Formula  Symmetry  Case  Functional  Remark  Volume [Å³ per atom]  experiment
SnGeSi2O8  Cmm2  -  DFT (PBEsol)  -  9.3  -
InGaAl4P2As4  Cm, monoclinic  +2% biaxial strain in the (100) plane  DFT (r2SCAN)  -  23.5  -
Ba$_{2}$CN$_{2}$BrCl  Cm, monoclinic  -  DFT (PBEsol)  -  24.9  -
Ba2AsTaO6  Fm-3m  -  DFT (PBEsol)  -  14.0  -
BAl$_{6}$N$_{6}$As  R3m, rhombohedral  -  PET-OMAD-S (machine-learned potential)  -  11.2  -
AgInI4  I-4  -  MACE-MPA-0 (machine-learned potential)  -  47.6  -
BaMg$_{2}$Zn$_{2}$  Cmmm, orthorhombic  -  DFT (PBEsol)  -  25.2  -
Zn$_{2}$WMoN$_{4}$  P$\bar{6}$m2, hexagonal  -  DFT (r2SCAN)  -  9.9  -
Ca$_{5}$As$_{5}$P$_{3}$  Cm, monoclinic  -  PET-OMAD-S+D3(BJ) (machine-learned potential)  -  22.3  -
TiNi$_{3}$  Fmmm, orthorhombic  -  r2SCAN+rVV10  -  11.3  TiNi3 (P63/mmc): volume 11.67 Å³/atom (diffraction)
In5PN2Sb2  C2/m  -  HISS  doubtful: it relaxed to a cell whose proportions differ from the given one's by over 8%  19.9  -
MgNi$_{2}$Si$_{2}$  I4/mmm, tetragonal  -  DFT (PBEsol)  -  13.8  -
Sr$_{2}$GaTaO$_{6}$  I4/m, tetragonal  -  PET-OMAD-S (machine-learned potential)  -  12.2  volume 12.27 Å³/atom (298 K, diffraction)
tetragonal zircon BiVO$_{4}$  -  -0.8% axial strain in the [100] direction  hybrid DFT (HSE06)  -  14.2  unstrained BiVO4 (I41/amd): volume 14.63 Å³/atom (diffraction)
NaBiTi$_{2}$O$_{6}$  R3, rhombohedral  -  hybrid DFT (HSE06)  -  11.7  -
TaPt  P4/mmm, tetragonal  -  rMS-RPBEl  -  15.9  -
In$_{6}$N$_{2}$P$_{3}$As  P3m1, trigonal  -  PET-MAD-S 1.6 (machine-learned potential)  -  22.4  -
PtCd$_{2}$  Fm$\bar{3}$m, cubic  -  DFT (PBEsol)  -  21.3  -
Ba$_{3}$Ca  Cmmm, orthorhombic  -  MS1  -  60.3  -
SrO  P6$_{3}$/mmc, hexagonal  initialized in the wurtzite phase  r2SCAN+D3(BJ)  -  20.1  SrO (Fm-3m): volume 17.01 Å³/atom (diffraction)
VPd2Al  Fm-3m  -  SCAN+rVV10  not the ground state  14.3  -
Cu$_{2}$GeS$_{2}$Te  Imm2, orthorhombic  +1% axial strain in the [010] direction  hybrid DFT (HSE06)  -  21.4  -
Ga$_{2}$AlPBi$_{2}$  Imm2, orthorhombic  -  DFT (r2SCAN)  -  27.7  -
V$_{2}$MoCu  Fm$\bar{3}$m, cubic  -  r2SCAN+SOC  -  13.5  -